Formula, Space group, Functional, Result, experiment
Ca2PtZn7 intermetallic, P-4m2, r2SCAN meta-GGA, "abs. cross section per particle volume (small sphere in water, 400–700 nm) 27 μm²/μm³; abs. cross section per particle volume (small sphere in water, 700–1350 nm) 2.3 μm²/μm³", -
Ba6MgCu2 intermetallic, Immm, r2SCAN meta-GGA, Ba 5p electron count per atom (filled states) 6.0; occupied Ba 5p band center relative to the Fermi level -14.46 eV; Cu 3d electron count per atom (filled states) 9.9; occupied Cu 3d band center relative to the Fermi level -2.70 eV, -
Sc2Hf4C3S3, C2/c, r2SCAN meta-GGA, electronic density of states N(EF) with SO coupling 0.36 per eV per atom; cohesive energy with SOC 6.84 eV/atom, -
C12H18CdN2O6, C2/c, r2SCAN+rVV10, V/N 8.4 Å³ per atom, -
Mg2IrSb (magnesium iridium antimonide), P63/mmc, r2SCAN meta-GGA, V/N 19.0 Å³ per atom, -
Ti2AgAl3 intermetallic, R-3m, r2SCAN meta-GGA, R(450 nm) 45 %; R(550 nm) 51 %; R(633 nm) 55 %; R(650 nm) 55 %, -
Rb3ScCl6 (rubidium scandium chloride), Fm-3m, r2SCAN+rVV10, V/N 33.0 Å³ per atom, "volume = 30.52 Å³/atom (293 K, diffraction)"
AlH3, R-3c, r2SCAN meta-GGA, density of states effective mass for electrons 0.35 mₑ; conduction band effective density of states Nc at 300 K 5.2e+18 cm^-3; E_CB2 − E_CB1 3.38 eV; effective mass of holes 2.4 mₑ; hole DOS effective mass 15 mₑ; effective density of states in the valence band at 300 K 1.5e+21 cm^-3, -